DFT results

Within r2SCAN+rVV10, Sn2SeTe (Pmn2_1, no. 31) is found to have an average volume per atom of 29.9 A^3/atom.
Within MACE-MPA-0 (machine-learned potential), Hf4AuCu2Ga (R-3m, no. 166) is found to have an E_f of -0.26 eV per atom.
Within hybrid DFT (HSE06), rhombohedral UCdO4 is found to have a calculated minimum direct energy gap of 3.786 eV and a hole conductivity effective mass (directional harmonic mean) of 1.509 m_0.
Within DFT (r2SCAN), FeIrZn4 (C2/m, no. 12) is found to have a polycrystalline longitudinal sound velocity of 4.761 km s⁻¹, a polycrystalline shear wave velocity of 2.449 km s⁻¹ and a ΘD (elastic) of 343.9 K.
Fe6CoAl (P4/mmm, no. 123) was studied in WC, where its magnetic moment equals 1.87 μ_B/atom.
FeCo4Ni (P6/mmm) (on the lattice of FeCo4Pt) was studied in DFT-PBEsol, where its calculated band gap equals 0.00 eV.
NaCl-type HgTe (pressurized to 3 GPa) was studied in hybrid DFT (HSE06), where its average volume per atom equals 26.7 A^3/atom. Experimentally, HgTe (F-43m) at ambient pressure has a volume of 34.01 Å³/atom (diffraction).
L12 PuAl3 was studied in DFT-PBEsol (remark: not the ground state), where its average volume per atom equals 18.7 A^3/atom.
LiMnBi (P4/nmm) was studied in DFT (r2SCAN) (remark: not the ground state), where its bulk modulus equals 33 GPa.
Within vdW-DF2, ZrW2HfC4 (C2/m) is found to have a density of states N(E) averaged over approximately EF ± 0.2 eV of 0.322 states/eV per atom.
Within DFT-PBEsol, Na8Mo2N4SO3 (P1, no. 1) (remark: doubtful) is found to have a hole conductivity effective mass (directional harmonic mean) of 6.770 m_0.
CsLi2Cl3 (P-4m2) was studied in DFT (LDA), where its bulk modulus equals 28 GPa.
Within DFT-PBEsol, CmCl3 (P63/m) is found to have a maximum site-projected spin moment of 6.676 Bohr magnetons.
TiMoP2 (P63/mmc) was studied in PET-OMat-S (machine-learned potential), where its elastic stiffness coefficient c44 equals 170.8 GPa, its Hill-averaged Poisson ratio equals 0.224, its polycrystalline longitudinal sound velocity equals 7.380 km s⁻¹, its polycrystalline shear wave velocity equals 4.402 km s⁻¹ and its ΘD (elastic) equals 591.2 K.
CrRu2Ir6 (C2/m, no. 12) was studied in MACE-MPA-0 (machine-learned potential), where its modulus of rigidity (Hill average) equals 192.7 GPa, its Young's modulus (Voigt–Reuss–Hill average) equals 492.8 GPa, its Hill-averaged Poisson ratio equals 0.279, its polycrystalline longitudinal sound velocity equals 5.835 km s⁻¹, its polycrystalline shear wave velocity equals 3.231 km s⁻¹ and its ΘD (elastic) equals 443.9 K.
Sn2Cd3Te5 (R-3m, no. 166) was studied in DFT-PBEsol, where its E_f equals -0.28 eV per atom.